{"compound": "rhombohedral Ga2GeO6Zn", "space_group": "#146", "method": "DFT-r2SCAN", "remark": "without LO-TO splitting", "maximum zone-center phonon frequency (no LO-TO splitting) [cm⁻¹]": 703}
{"compound": "tetragonal Al", "space_group": "#139", "method": "DFT-HSE06", "remark": "doubtful", "mean magnitude of the group velocity on the Fermi surface [10⁵ m/s]": 17.87}
{"compound": "rhombohedral Al3NiW2", "space_group": "#166", "method": "EAM (force field)", "remark": "doubtful: it relaxed to a cell whose proportions differ from the given one's by over 8%; without LO-TO splitting", "maximum zone-center phonon frequency (no LO-TO splitting) [cm⁻¹]": 467}
{"compound": "TiWInC", "space_group": "P-6m2", "method": "DFT (LDA)", "volume per atom [Å3/atom]": 14.1}
{"compound": "tetragonal CuGeIn2Sr", "space_group": "#107", "method": "DFT-HSE06", "density of states within about 0.2 eV of the Fermi energy [states/eV per atom]": 0.194, "G_VRH [GPa]": 34.61, "VRH-averaged elastic modulus E [GPa]": 85.74, "elastic stiffness constant C11 [GPa]": 89.30, "elastic stiffness constant C12 [GPa]": 39.31, "elastic stiffness constant C13 [GPa]": 30.88}
{"compound": "SnS2", "space_group": "I-42d", "measured": "SnS2 (P-3m1): static permittivity = 6.2 (along c, infrared reflectivity)", "method": "DFT-r2SCAN", "low-frequency dielectric constant": 8.5}
{"compound": "tetragonal CuSnY", "space_group": "#129", "method": "DFT-r2SCAN", "mass per unit volume [g/cm³]": 6.826, "average nearest-neighbor distance ⟨dNN⟩ [Å]": 2.800, "a-axis length [Å]": 4.419, "unit cell dimension c [Å]": 6.757, "mean distance d_avg of the 10 nearest atoms from the Y site [Å]": 3.126}
{"compound": "GaAl2N3", "space_group": "Imm2", "measured": "GaAl2N3 (alloy, P63mc): band gap = 4.87 eV (film, optical transmittance and reflectance)", "method": "DFT-PBEsol", "calculated VBM–CBM gap [eV]": 3.20}